Calculated properties

FeNiPt2 in P2/m
functional: WC
near-Fermi-level density of states (DOS, window half-width ≈ 0.2 eV): 0.938 states/eV per atom
average band velocity magnitude at E_F: 3.486 10⁵ m/s
spin polarization near the Fermi level: -59.13 %
maximum local spin moment: 2.986 Bohr magnetons

NaAg3I4 in P-43m
functional: PET-MAD-S 1.6 (machine-learned potential)
V/N: 37.4 Å3/atom

Mo4S10W in Cm
functional: GFN1-xTB (tight binding)
remark: without LO-TO splitting
ω_max(Γ): 418 cm-1

Ag2La2O10Si3 in I4/mmm
functional: DFT (PBE)
CBM effective mass: 0.57 m₀

ZnO, sheet, +0.75% biaxial strain in its plane
functional: HSE06@PBE
computed smallest direct gap: 4.834 eV

face-centered cubic gold
functional: revPBE
near-Fermi-level density of states (DOS, window half-width ≈ 0.2 eV): 0.294 states/eV per atom
average band velocity magnitude at E_F: 13.25 10⁵ m/s
VRH shear modulus G: 16.78 GPa
E_Hill: 48.22 GPa
C11: 140.1 GPa
C12: 120.0 GPa
experimental value: shear modulus = 27 GPa (fcc), Young's modulus = 78 GPa (isotropic), C11 = 186 GPa (single crystal, 298 K, adiabatic), C12 = 157 GPa (single crystal, 298 K, adiabatic)

In2GaN2As in P3m1, -1% uniaxial strain along [0001]
functional: PBE+D3
strain energy: 0.832 meV/atom
σ_uniaxial (tensile > 0): -1.451 GPa

Fe8MgO16Zn3 in P-4m2
functional: PBE+U
formation energy: -1.84 eV/atom

CaO3Ta in Pm-3m, +1.5% [110] uniaxial strain
functional: DFT (PBEsol)
volumetric mass density: 7.036 g cm⁻³
average nearest-neighbor distance ⟨d_NN⟩: 2.152 Å
shortest bond length from Ca to its first coordination sphere: 2.785 Å
maximum first-shell bond length around calcium: 2.861 Å
average strain perpendicular to the loading direction: -0.638 %

hexagonal cadmium(II) telluride in P63mc
functional: PW91
orientationally averaged effective hole mass (harmonic average): 0.161 m₀
experimental value: CdTe (F-43m): hole mass = 0.72 mₑ (of the heavy hole)

rock-salt strontium monotelluride
functional: DFT (PBE)
computed smallest direct gap: 2.506 eV
experimental value: smallest direct gap = 3.6 eV (optical spectroscopy)

Al2In3N6Sc in C2
functional: DFT-LDA
computed band gap: 1.71 eV

BaCoF4 in Cmc21, under biaxial strain of +0.5% in the (001) plane
functional: DFT (PBEsol)
computed band gap: 0.17 eV

GaInP2 in P3m1
functional: PW91
formation energy: -0.30 eV/atom

CsCl-type RhZr
functional: DFT (PBE)
near-Fermi-level density of states (DOS, window half-width ≈ 0.2 eV): 0.967 states/eV per atom
average band velocity magnitude at E_F: 5.403 10⁵ m/s

Ca2In2O5 in Pmm2
functional: DFT (PBEsol)
remark: doubtful
orientationally averaged effective hole mass (harmonic average): 1.457 m₀

AlCu2O4Sc in P-3m1, at the lattice parameters of ScCu2GaO4
functional: HSE06 hybrid DFT
computed smallest direct gap: 3.777 eV

trigonal tellurium in P3221, +3.6% [0001] uniaxial strain
functional: PBE+rVV10L
V/N: 33.5 Å3/atom
experimental value: unstrained Te (P3121): volume = 33.94 Å³/atom (diffraction)

NaKTaNbO6 in R3
functional: SevenNet-l3i5 (machine-learned potential)
remark: doubtful
formation energy: -2.53 eV/atom

Fe17Th2 in R-3m
functional: r2SCAN meta-GGA
computed band gap: 0.00 eV

AlNbO4 (aluminum orthoniobate) in P-4m2, under 8 GPa
functional: DFT (PBE)
computed band gap: 2.27 eV

bcc elemental sodium
functional: r2SCAN+SOC
near-Fermi-level density of states (DOS, window half-width ≈ 0.2 eV): 0.440 states/eV per atom
average band velocity magnitude at E_F: 11.21 10⁵ m/s

AlGaIn2N4 in P3m1, ordering with P3m1 symmetry, 20% of pairs unlike
functional: PET-OMAD-S (machine-learned potential)
V/N: 13.2 Å3/atom

Pt2S2Se4Ti, isolated sheet, -1% uniaxial strain along the shortest lattice vector
functional: SCAN
computed band gap: 0.87 eV

Ag2AlCu in P4/mmm, under 8 GPa
functional: EAM (force field)
lowest q = 0 optical phonon frequency ν_opt (minus sign if imaginary): 120.1 cm-1

Ca3GeS in Imma, under uniaxial strain of -4.5% in the [010] direction, other dimensions fixed
functional: DFT-LDA
computed smallest direct gap: 0.519 eV

MgFeClBr3, sheet, +4% uniaxial strain in its plane, at right angles to a shortest lattice vector
functional: r2SCAN meta-GGA
electron affinity: 5.15 eV

Fe2GeSi in P-6m2, under biaxial strain of +3% in the (0001) plane
functional: AM05
near-Fermi-level density of states (DOS, window half-width ≈ 0.4 eV): 0.899 states/eV per atom
spin polarization near the Fermi level: -57.57 %
maximum local spin moment: 1.127 Bohr magnetons

Al5N6Sc in R3, under biaxial strain of +1% in the (11-20) plane
functional: DFT-LDA
V/N: 10.9 Å3/atom

MoS2Se2W in P-6m2, under biaxial strain of +3% in the (0001) plane
functional: PBE+D3(BJ)
strain energy: 25.06 meV/atom
average in-plane stress (σ_xx + σ_yy)/2 (tensile > 0): 6.975 GPa

S8Sn3Ti in Cmmm, under 1.5 GPa
functional: optB88-vdW
V/N: 22.5 Å3/atom

CdNa2O4Pb in I-4m2, under 3 GPa
functional: MACE-MPA-0 (machine-learned potential)
V/N: 13.0 Å3/atom